r²SCAN run on orthorhombic Mg2CdPd3Zn2 (Immm) finished: lowest zone-center optical phonon frequency (negative if imaginary) = 79.41 cm^-1
optPBE-vdW run on orthorhombic SnGe2Pb2 (Imm2) finished: density of states within about 0.2 eV of the Fermi energy = 0.217 states/eV per atom
r2SCANh run on RbBa2TaO5 (Immm) finished: theoretical band gap Eg = 4.55 eV
LDA run on β-PbO2 (P42/mnm), +1.5% biaxial strain in the (110) plane, other dimensions held (remark: without LO-TO splitting) finished: top zone-centre optical mode = 630 cm^-1 [experiment: unstrained PbO2 (P42/mnm): highest zone-centre phonon = 653 cm⁻¹ (Raman)]
r2SCAN+SOC run on trigonal Pt2Zn2Ge (P-3m1) finished: density of states within about 0.2 eV of the Fermi energy = 0.337 states/eV per atom
GGA-PBEsol run on NaHSe (C2) (remark: doubtful) finished: unit cell dimension a = 6.160 Å, lattice constant b = 6.306 Å, lattice angle β of the conventional cell = 91.31 °
GGA-PBEsol run on Hf2GeSb3 (P-4m2) finished: lowest zone-center optical phonon frequency (negative if imaginary) = 63.81 cm^-1, ab-plane electron-phonon resistivity at 300 K = 24.42 μΩ·cm, phonon-induced electrical resistivity in the c direction at 300 K = 92.65 μΩ·cm, EPC constant λ = 0.377, electron mean free path at 300 K = 8.022 nm
GGA-PBEsol run on HfSH2 (R3m), on the lattice of HfSeH2 finished: lowest zone-center optical phonon frequency (negative if imaginary) = 231.8 cm^-1
MACE-MPA-0 (machine-learned potential) run on Co2Ni2GePb (P4mm) finished: cell volume per atom = 14.2 Å^3/atom
AM05 run on tetragonal HfNbO4 (I-4m2), under an applied pressure of 16 GPa finished: cell volume per atom = 11.9 Å^3/atom
rVV10 run on B20 PtAl (P213) finished: theoretical band gap Eg = 0.00 eV [experiment: band gap = 0 eV (cubic chiral B20 (FeSi type), metallic, no gap)]
GGA-PBEsol run on hexagonal NaGaSi (P63/mmc) (remark: doubtful: the gap is so narrow that the bands may be inverted) finished: CBM effective mass = 0.32 m₀
optPBE-vdW run on Mg2YAg (F-43m) finished: elastic tensor component C44 = 33.57 GPa, Poisson's ratio from the Hill-averaged bulk and shear moduli = 0.318, polycrystalline longitudinal sound velocity = 4.194 km/s, polycrystalline transverse sound velocity = 2.166 km/s, Debye temperature ΘD from the average sound velocity = 255.6 K
MS0 run on Cd2PCl2 (C2/m) finished: formation energy from the elements = -0.71 eV per atom
rigid-ion Morse (force field) run on tetragonal ordered Mg0.5Zn0.5O (P-4m2), uniaxial [001] strain of +2% finished: cell volume per atom = 11.9 Å^3/atom
BEEF-vdW run on Mg3Au2Ag (P4/mmm) finished: density of states within about 0.2 eV of the Fermi energy = 0.305 states/eV per atom